Simulation summary

formula & symmetry & case & experimental value & functional & remark & result \\
\hline
layered hexagonal (held flat) AlN with Mg on 8.33% of the cation sites and Ta on 4.17% of the cation sites & - & stress-free, one quasi-random Al42Mg4Ta2N48 cell & - & DFT-r2SCAN & not checked against measurements & unit-cell dimension a 3.331 Å; lattice constant c 4.174 Å \\
vacancy-compensated Ga-doped Pca2₁ Hf$_{0.5}$Zr$_{0.5}$O$_{2}$, Ga on 6.25% of cation sites and vacancies on 1.56% of O sites & - & (001) growth plane, -2% biaxial strain, disorder represented by a single quasi-random Hf$_{15}$Zr$_{15}$Ga$_{2}$O$_{63}$ supercell & - & r²SCAN+rVV10 & not checked against measurements & unit-cell dimension a 5.139 Å; b lattice parameter 4.926 Å; lattice constant c 5.125 Å \\
polar orthorhombic ZrO$_{2}$ (space group Pca2_1) with 12.5% of the cations replaced by La and 12.5% by Ta & - & 0 GPa, Zr$_{24}$La$_{4}$Ta$_{4}$O$_{64}$ quasirandom supercell, single configuration & - & DFT-r2SCAN & not checked against measurements; the polar phase is strongly distorted & unit-cell dimension a 5.420 Å; b lattice parameter 5.134 Å; lattice constant c 5.193 Å \\
zinc blende AlN with B on 12.5% of the cation sites and Y on 12.5% of the cation sites & - & stress-free, one quasi-random Al36B6Y6N48 cell & - & DFT-r2SCAN & not checked against measurements & unit-cell dimension a 4.415 Å \\
C54 TiSi2 & Fddd & axes a < b < c & a = 4.8, b = 8.27, c = 8.55 Å (quoted from Rosenkranz and Frommeyer, on the paper's own axes) & DFT-r2SCAN & - & length of lattice vector a 4.779 Å; b lattice parameter 8.228 Å; lattice parameter c 8.521 Å \\
vacancy-compensated Zr-doped rocksalt Al$_{0.75}$Sc$_{0.25}$N (Zr on 18.8% and vacancies on 6.25% of all cation sites) & - & 0 GPa, Al$_{24}$Sc$_{12}$Zr$_{9}$N$_{48}$ quasirandom supercell, single configuration & - & DFT-r2SCAN & not checked against measurements & unit-cell dimension a 4.315 Å \\
layered hexagonal (held flat) Al0.67Sc0.33N with Ge on 12.5% of the cation sites and compensating vacancies on 4.17% of the cation sites & - & stress-free, one quasi-random Al24Sc16Ge6N48 cell & - & DFT-r2SCAN & not checked against measurements & unit-cell dimension a 3.443 Å; lattice constant c 4.321 Å \\
vacancy-compensated Ba-doped Pca2₁ ZrO$_{2}$, Ba on 6.25% of cation sites and vacancies on 3.12% of O sites & - & 0 GPa, Zr$_{30}$Ba$_{2}$O$_{62}$ quasirandom supercell, single configuration & - & DFT (LDA) & not checked against measurements & unit-cell dimension a 5.254 Å; b lattice parameter 5.012 Å; lattice constant c 5.089 Å \\
Zn-Ge co-doped wurtzite AlN with 8.33% Zn and 8.33% Ge on the cation sites & - & 0 GPa, Al$_{40}$Zn$_{4}$Ge$_{4}$N$_{48}$ quasirandom supercell, single configuration & - & DFT-HSE06 & not checked against measurements & unit-cell dimension a 3.119 Å; lattice constant c 5.011 Å \\
vacancy-compensated Ge-doped rocksalt Al$_{0.75}$Sc$_{0.25}$N (Ge on 6.25% and vacancies on 2.08% of all cation sites) & - & 0 GPa, Al$_{32}$Sc$_{12}$Ge$_{3}$N$_{48}$ quasirandom supercell, single configuration & - & DFT-r2SCAN & not checked against measurements & unit-cell dimension a 4.184 Å \\
SrZrO$_{3}$ (perovskite) & - & P21/m phase, (001) film, biaxial strain of -3%, a ≤ b in pseudocubic notation & - & r²SCAN+rVV10 & not checked against measurements & length of lattice vector a 3.977 Å; b-axis lattice constant 3.977 Å; lattice parameter c 4.205 Å; volume per formula unit 66.51 Å3; average bond angle at anions shared by neighboring octahedra 154.9 ° \\
zinc and silicon co-doped AlN, rocksalt phase, at 16.7% and 16.7% of the cation sites, respectively & - & 0 GPa, Al$_{32}$Zn$_{8}$Si$_{8}$N$_{48}$ quasirandom supercell, single configuration & - & DFT (LDA) & not checked against measurements & unit-cell dimension a 4.030 Å \\
rutile TiO2 with 2 Al for Ti and 1 O vacancy in 16 formula units & - & lowest arrangement found, (101) film clamped to the lattice of RuO2, space group P1, the ideal rutile cell's axes & - & DFT (LDA) & not checked against measurements; the rutile cell can't hold a distortion that may lower it; for one orientation of the dopants & length of lattice vector a 4.565 Å; b-axis lattice constant 4.430 Å; lattice parameter c 2.923 Å; volume per formula unit 29.56 Å3; greatest deviation of any interaxial angle from 90° 1.0 ° \\
LiCu2Ge & Fm-3m & - & a = 5.892 Å (diffraction) & DFT-PBEsol & - & length of lattice vector a 5.8055 Å \\
w-Al$_{0.75}$Sc$_{0.25}$N:Y with Y at 8.33% of cation sites & - & (0001) growth plane, +2% biaxial strain, disorder represented by a single quasi-random Al$_{32}$Sc$_{12}$Y$_{4}$N$_{48}$ supercell & - & r²SCAN+rVV10 & not checked against measurements & unit-cell dimension a 3.349 Å; lattice constant c 4.911 Å \\
perovskite LaO$_{3}$Pd & - & c < a < b setting & a = 5.85, b = 7.867, c = 5.59 Å (diffraction, on the paper's own axes) & DFT-r2SCAN & - & length of lattice vector a 5.907 Å; b lattice parameter 7.830 Å; lattice parameter c 5.624 Å \\
Zn-Zr co-doped wurtzite Al$_{0.75}$Sc$_{0.25}$N with 8.33% Zn and 8.33% Zr on the cation sites & - & 0 GPa, Al$_{28}$Sc$_{12}$Zr$_{4}$Zn$_{4}$N$_{48}$ quasirandom supercell, single configuration & - & DFT-PBEsol & not checked against measurements & unit-cell dimension a 3.293 Å; lattice constant c 4.993 Å \\
wurtzite AlN with Dy on 25% of the cation sites & - & stress-free, one quasi-random Al36Dy12N48 cell & - & DFT-r2SCAN & not checked against measurements & unit-cell dimension a 3.286 Å; lattice constant c 5.146 Å \\
AlN with 16.7% cation-site In doping in the layered-hexagonal (h-BN-type) phase, layers held planar & - & lattice-matched in plane to wurtzite (0001), biaxially strained by -3%, one SQS supercell (Al$_{40}$In$_{8}$N$_{48}$) & - & DFT-r2SCAN & not checked against measurements & unit-cell dimension a 3.081 Å; lattice constant c 5.571 Å \\
perovskite CaTiO3 with 6 La for Ca and 6 Al for Ti in 8 formula units & - & one quasi-random cell, stress-free, space group Amm2, pseudocubic axes a ≤ b ≤ c & - & DFT (LDA) & not checked against measurements & length of lattice vector a 3.749 Å; b-axis lattice constant 3.766 Å; lattice parameter c 3.766 Å; volume per formula unit 53.19 Å3; average bond angle at anions shared by neighboring octahedra 165.9 °; greatest deviation of any interaxial angle from 90° 0.1 ° \\
layered hexagonal (held flat) GaN with Zr on 18.8% of the cation sites and compensating vacancies on 6.25% of the cation sites & - & stress-free, one quasi-random Ga36Zr9N48 cell & - & DFT-PBEsol & not checked against measurements & unit-cell dimension a 3.380 Å; lattice constant c 4.727 Å \\
CuLaMg$_{4}$ & P-62m & - & - & DFT-r2SCAN & - & length of lattice vector a 10.300 Å; lattice parameter c 4.556 Å \\
polar orthorhombic (Pca21) Hf0.5Zr0.5O2 with Ce on 12.5% of the cation sites & - & stress-free, one quasi-random Hf14Zr14Ce4O64 cell & - & DFT (LDA) & - & unit-cell dimension a 5.230 Å; b lattice parameter 5.050 Å; lattice constant c 5.076 Å \\
YIrGe2 & Immm & axes a < b < c & - & DFT-r2SCAN & - & length of lattice vector a 4.270 Å; b lattice parameter 8.836 Å; lattice parameter c 16.065 Å \\